Calculated properties

## SnSeS (space group Pc, monoclinic), superlattice, 2/2 stacking
PBEsol+D3(BJ) results
theoretical band gap Eg: 1.6 eV
experiment: SnSeS (alloy, P-3m1): band gap = 1.59 eV (nanostructure, diffuse reflectance)

## PtAuAl (space group Cmmm), 1 + 1 superlattice
DFT (r2SCAN) results
theoretical band gap Eg: 0.0 eV

## WMoRuRh (space group P4mm, tetragonal), superlattice, 1/1 stacking
DFT (LDA) results
theoretical band gap Eg: 0.0 eV

## Mn2Pd4SiGe (space group C2/m), 2 + 2 superlattice
DFT (r2SCAN) results
theoretical band gap Eg: 0.0 eV

## SrCu2O2 (space group I4_1/amd, tetragonal)
hybrid DFT (HSE06) results
theoretical band gap Eg: 3.3 eV
experiment: band gap = 3.3 eV (298 K)

## Ti4ZnRh (space group P4/mmm, tetragonal), superlattice, 1/1 stacking
DFT (PBEsol) results
theoretical band gap Eg: 0.0 eV

## AgAuCu2Co2Sn2 (space group Pmmm), 1 + 1 superlattice
HISS results
theoretical band gap Eg: 0.0 eV

## Sn4SSe3 (space group Pm, monoclinic)
B3PW91 results
theoretical band gap Eg: 1.5 eV
experiment: Sn4SSe3 (alloy, Pnma): band gap = 0.99 eV (77 K)

## SnPbO2 (space group Pm, monoclinic), superlattice, 1/1 stacking
DD-r2SCANH results
theoretical band gap Eg: 2.6 eV

## CsScCdS3 (space group Cmcm, orthorhombic)
TPSS results
theoretical band gap Eg: 2.2 eV

## BaSrCaMg (space group Pm), 2 + 2 superlattice
OFR2 results
theoretical band gap Eg: 0.0 eV

## L1₂-ordered Pt3Ag
hybrid DFT (HSE06) results
theoretical band gap Eg: 0.0 eV

## Ca2GeSiN4 (space group I-4, tetragonal)
DD-r2SCANH results
theoretical band gap Eg: 5.7 eV

## monoclinic cobalt monogermanide (space group C2/m, monoclinic)
SCAN+rVV10 results
theoretical band gap Eg: 0.0 eV
experiment: CoGe (P213): band gap = 0 eV (metallic, no gap)

## AlGaSnBi2 (space group P4/nmm), 1 + 1 superlattice
vdW-DF-cx results
theoretical band gap Eg: 0.0 eV

## TaNbFe4Pt2 (space group P4/mmm), 1 + 1 superlattice
MGGAC results
theoretical band gap Eg: 0.0 eV

## LaCuAu2 (space group Cmcm, orthorhombic)
DFT (PBEsol) results
theoretical band gap Eg: 0.0 eV

## Zn2Hg4TeSSe4 (space group Cm, monoclinic), superlattice, 1/1 stacking
hybrid DFT (HSE06) results
theoretical band gap Eg: 0.5 eV

## TiPt2Se6 (space group R-3, rhombohedral)
vdW-DF-cx results
theoretical band gap Eg: 0.5 eV

## HfZrCuAgSn4 (space group Pm), 2 + 2 superlattice
DFT (r2SCAN) results
theoretical band gap Eg: 0.0 eV

## bismuth oxide (space group P-3m1, trigonal)
evGW@r2SCAN results
theoretical band gap Eg: 1.8 eV
experiment: Bi2O3 (α, P21/c): band gap = 2.84 eV (powder)

## ZrNbGa (space group P4/nmm, tetragonal)
DFT (LDA) results
theoretical band gap Eg: 0.0 eV

## TlKCdO2 (space group I4mm, tetragonal)
HSE03 results
theoretical band gap Eg: 1.7 eV

## Nb2NiPt (space group P2/m, monoclinic), superlattice, 4/4 stacking
DFT (r2SCAN) results
theoretical band gap Eg: 0.0 eV

## Hg4SrBiAs (space group R-3m, rhombohedral), superlattice, 2/2 stacking
hybrid DFT (HSE06) results
theoretical band gap Eg: 0.0 eV

## BaSrO2 (space group P-3m1), 2 + 2 superlattice
DFT (PBEsol) results
theoretical band gap Eg: 2.6 eV

## rutile-type calcium chloride
HSE06@PBE results
theoretical band gap Eg: 7.1 eV
experiment: CaCl2 (Pnnm): band gap = 10.5 eV (single crystal, XPS and quantum yield)

## TaCoPtAl (space group Pmma)
DFT (r2SCAN) results
theoretical band gap Eg: 0.0 eV

## 1T-NbS2 (space group P-3m1)
HSE06+D3(BJ) results
theoretical band gap Eg: 0.0 eV
experiment: NbS2 (phase not stated): band gap = 0 eV (a metal, no gap)

## KRbBr2F2 (space group Cmme, orthorhombic), superlattice, 2/2 stacking
GW (G0W0@r2SCAN) results
theoretical band gap Eg: 5.5 eV

## silicon phosphide, isolated sheet, bilayer, parallel stacking, P over Si
HSE06+D3 results
theoretical band gap Eg: 1.6 eV

## Y4PdPtAl2 (space group Pmm2, orthorhombic), superlattice, 1/1 stacking
hybrid DFT (HSE06) results
theoretical band gap Eg: 0.0 eV